Calculated properties

1. wolframite-type ScNbO4 (P2/c), La substituting for Sc, 1 in 4: r2SCAN+D3(BJ) calculated maximum bandgap in the neighbourhood of the Fermi energy 3.946 eV, calculated E_gap (HOMO-LUMO) 3.946 eV [measured: undoped ScNbO4 (monoclinic wolframite-type, P2/c): band gap 4.8 eV (powder, UV-vis diffuse reflectance)]
2. Ba3CaTe4 (barium calcium telluride) (Cmmm), point defect Sb_Te (next to 5 Ba and 1 Ca), substitution level 1/16: HSE calculated maximum bandgap in the neighbourhood of the Fermi energy 0.943 eV, calculated E_gap (HOMO-LUMO) 0.597 eV, total spin moment m_s of the cell 1 Bohr magnetons, largest atomic spin magnetic moment 0.554 Bohr magnetons
3. CdSn2ZnO4 (Pm): r2SCAN+rVV10+SOC calculated maximum bandgap in the neighbourhood of the Fermi energy 0.814 eV, calculated E_gap (HOMO-LUMO) 0.814 eV
4. CuRhSnSe4 (copper rhodium tin selenide) (Imma), point defect Ti_Rh, substitution level 1/4: HSE (remark: doubtful) calculated maximum bandgap in the neighbourhood of the Fermi energy 0.490 eV
5. Ga7Te10 (R32): PBEsol+D3(BJ) calculated maximum bandgap in the neighbourhood of the Fermi energy 0.868 eV, calculated E_gap (HOMO-LUMO) 0.868 eV
6. tetragonal BaWO4, point defect Ir_W, substitution level 1/4: DD-RSH-CAM (remark: doubtful) calculated maximum bandgap in the neighbourhood of the Fermi energy 3.675 eV
7. Ga8Te3Se4S (Pm), point defect V_Te× (site 1 of 3), periodic cell with 32 atoms: DD-r2SCANH calculated maximum bandgap in the neighbourhood of the Fermi energy 1.027 eV, calculated E_gap (HOMO-LUMO) 1.027 eV
8. ThCoSb (thorium cobalt antimonide) (F-43m), point defect Rh_Co, substitution level 1/8: TASK calculated maximum bandgap in the neighbourhood of the Fermi energy 0.871 eV, calculated E_gap (HOMO-LUMO) 0.871 eV
9. In2Ga2PAs3 (P3m1): HSE calculated maximum bandgap in the neighbourhood of the Fermi energy 0.552 eV, calculated E_gap (HOMO-LUMO) 0.552 eV
10. β-HgS: HSE calculated maximum bandgap in the neighbourhood of the Fermi energy 0.376 eV, calculated E_gap (HOMO-LUMO) 0.376 eV [measured: HgS (F-43m): optical gap 0.54 eV (film, absorption edge from transmission and reflection)]
11. CsBC4N4 (C2/c), point defect V_C×, periodic cell with 40 atoms: GGA-PBEsol calculated maximum bandgap in the neighbourhood of the Fermi energy 2.819 eV, calculated E_gap (HOMO-LUMO) 2.819 eV
12. Bi3SbSTe5 (Cm): HSE06+D3(BJ) calculated maximum bandgap in the neighbourhood of the Fermi energy 0.654 eV, calculated E_gap (HOMO-LUMO) 0.654 eV
13. K2NaInI4 (P2/m), Br substituting for I (next to 1 In, 3 K and 2 Na), 12.5% Br: GGA-PBEsol calculated maximum bandgap in the neighbourhood of the Fermi energy 2.590 eV, calculated E_gap (HOMO-LUMO) 2.590 eV
14. ZnSe (zinc selenide) (P42/mnm), point defect Sb_Se, substitution level 1/16: LDA calculated maximum bandgap in the neighbourhood of the Fermi energy 0.729 eV, calculated E_gap (HOMO-LUMO) 0.000 eV [measured: undoped ZnSe (F-43m): band gap 2.7 eV (bulk)]
15. GeNO2 (Pm): evGW0@r2SCAN calculated maximum bandgap in the neighbourhood of the Fermi energy 6.471 eV, calculated E_gap (HOMO-LUMO) 6.471 eV
16. AgInSiSe4 (I-4), point defect Zn_In, substitution level 1/5: AM05 calculated maximum bandgap in the neighbourhood of the Fermi energy 1.415 eV, calculated E_gap (HOMO-LUMO) 0.000 eV
17. HfZr3S7Se (P3m1), point defect V_S× (site 1 of 7), periodic cell with 36 atoms: PBE0-1/3 calculated maximum bandgap in the neighbourhood of the Fermi energy 1.185 eV, calculated E_gap (HOMO-LUMO) 0.000 eV
18. beta-cristobalite SiO2 (I-42d), point defect Ir_Si, substitution level 1/16: BLYP calculated maximum bandgap in the neighbourhood of the Fermi energy 2.282 eV, calculated E_gap (HOMO-LUMO) 0.929 eV [measured: undoped SiO2 (phase not stated): band gap 9.0 eV (indirect)]
19. Ti2PtNiGe2 (titanium platinum nickel germanide) (P-4m2), point defect V_Ni×, periodic cell with 24 atoms: CAM-B3LYP calculated maximum bandgap in the neighbourhood of the Fermi energy 2.464 eV, calculated E_gap (HOMO-LUMO) 2.464 eV
20. Mg2GeO4 (Imma): BEEF-vdW calculated maximum bandgap in the neighbourhood of the Fermi energy 2.911 eV, calculated E_gap (HOMO-LUMO) 2.911 eV [measured: Mg2GeO4 (spinel, Fd-3m): optical gap 5.1 eV (film, spectroscopic ellipsometry)]
21. Ga3B4P7 (I-4m2), point defect Ge_Ga (site 2 of 2), 6.67% Ge-doped: HSE calculated maximum bandgap in the neighbourhood of the Fermi energy 0.919 eV, calculated E_gap (HOMO-LUMO) 0.000 eV
22. Li2Mg2BiAs (P-4m2), Cd substituting for Mg, 1 in 8: RS-DDH calculated maximum bandgap in the neighbourhood of the Fermi energy 0.872 eV, calculated E_gap (HOMO-LUMO) 0.872 eV
23. ZrGeO4 (I41/a), point defect Bi_Zr, 25% Bi-doped: r²SCAN (remark: doubtful: the cells may be in different spin or electronic states, so their differences needn't come from the stated change) calculated maximum bandgap in the neighbourhood of the Fermi energy 3.083 eV, calculated E_gap (HOMO-LUMO) 0.000 eV
24. Ca3SiO5 (P63mc), neutral O vacancy (site 3 of 3), 36-atom cell: HSE calculated maximum bandgap in the neighbourhood of the Fermi energy 3.497 eV, calculated E_gap (HOMO-LUMO) 3.497 eV